{"formula": "ordered In₀.₅Al₀.₅N", "sg": "P3m1, #156", "xc": "PBE0", "calculated band gap [eV]": 2.65, "measured": "In0.5Al0.5N (alloy, wurtzite, P63mc): optical gap 2.56 eV (film, sputtered on sapphire, degenerate n-type 10^20-10^21 cm-3, Burstein-Moss shifted)"}
{"formula": "ordered Hf₀.₅Zr₀.₅SiO₄", "sg": "Amm2, #38", "case": "at 3 GPa", "xc": "rev-vdW-DF2", "electron effective mass [m_e]": 0.37}
{"formula": "AuInI₄", "sg": "C2/m, #12", "case": "at 4 GPa", "xc": "LDA", "calculated band gap [eV]": 0.00}
{"formula": "ordered CuIn₀.₅Al₀.₅O₂", "sg": "Imm2, #44", "xc": "PBE", "formation energy [eV/atom]": -1.55}
{"formula": "ZnBi₂SnO₆", "sg": "Cm, #8", "xc": "BLYP", "remark": "doubtful: it includes the strain energy of another functional's geometry", "formation energy [eV/atom]": -1.33}
{"formula": "ordered YBiSe₁.₅Te₁.₅", "sg": "Cm, #8", "case": "-4.5% biaxial strain in the (100) plane, other dimensions held", "xc": "PBE0@PBE", "calculated band gap [eV]": 1.87}
{"formula": "tungsten disulfide (WS₂)", "sg": "P6₃/mmc, #194", "case": "+4.5% uniaxial strain along [1-100]", "xc": "PET-OMat-S+D3(BJ) (machine-learned potential)", "lowest optical phonon at the zone centre (negative if imaginary) [cm⁻¹]": 21.10}
{"formula": "ordered In₀.₅Ga₀.₅P₀.₅As₀.₅", "sg": "R3m, #160", "case": "-0.75% uniaxial strain along [0001]", "xc": "PET-OMat-S (machine-learned potential)", "remark": "without LO-TO splitting", "highest zone-center phonon [cm-1]": 306}
{"formula": "RuFe₂Pd", "sg": "P4/mmm, #123", "case": "at 4 GPa", "xc": "PBE", "remark": "doubtful", "calculated band gap [eV]": 0.00}
{"formula": "CsCl-type CaPd", "xc": "PBEsol", "volume [Å³/atom]": 20.9}
{"formula": "ordered TlGaS₀.₂₅Se₁.₇₅", "sg": "P3m1, #156", "xc": "LDA", "remark": "doubtful: it includes the strain energy of another functional's geometry", "formation energy [eV/atom]": -0.33}
{"formula": "AuMnC₂O₆", "sg": "R3̄, #148", "xc": "PBE", "magnetic moment [μB/atom]": 0.40}
{"formula": "Ge3N4", "sg": "P31c", "case": "+1.5% biaxial strain in the (0001) plane", "xc": "PBE", "remark": "doubtful", "hole mass (harmonic mean over directions) [m_e]": 1.329}
{"formula": "FeAs₄", "sg": "C2/c, #15", "case": "+1.5% biaxial strain in the (100) plane", "xc": "SevenNet-l3i5 (machine-learned potential)", "energy relative to the unstrained cell [meV/atom]": 3.452, "mean in-plane stress, positive in tension [GPa]": 1.964}
{"formula": "MnSbSe₂I", "sg": "C2/m, #12", "case": "+3% biaxial strain in the (001) plane", "xc": "PBE", "lattice constant a [Å]": 13.89, "lattice constant b [Å]": 4.183, "lattice constant c [Å]": 10.02, "density [g/cm³]": 5.276, "mean distance to the nearest neighbour [Å]": 2.689, "shortest distance from Se to its first shell of neighbours [Å]": 2.624, "measured": "MnSbSe2I (C2/m): a = 13.319, b = 4.036, c = 10.105 Å (153 K, X-ray diffraction, on the paper's own axes)"}
{"formula": "ordered In₀.₇₅Al₀.₂₅N", "sg": "Pm, #6", "case": "-1.5% biaxial strain in the (001) plane", "xc": "PBEsol+D3(BJ)", "electron effective mass [m_e]": 0.09}